{"compound": "RbGaP", "space_group": "C2/m", "system": "(010) surface, 9.9 Å film", "method": "GGA-PBEsol", "electron affinity [eV]": 1.99}
{"compound": "PbAl₂ZrO₆(11-20) surface", "space_group": "P-3m1", "system": "thickness t = 5.2 Å", "method": "HISS+SOC", "electron affinity [eV]": 2.19}
{"compound": "Rh2O3(II)-type Ga₂O₃(100) surface", "system": "thickness t = 11.0 Å", "method": "HISS", "electron affinity [eV]": 3.07, "observed": "Ga2O3 (C2/m): electron affinity = 4 eV (single crystal, (100) face, photoemission spectroscopy)"}
{"compound": "Cd₃O₂S(010) surface", "space_group": "Cc", "system": "thickness t = 11.3 Å", "method": "GGA-PBEsol", "electron affinity [eV]": 5.39}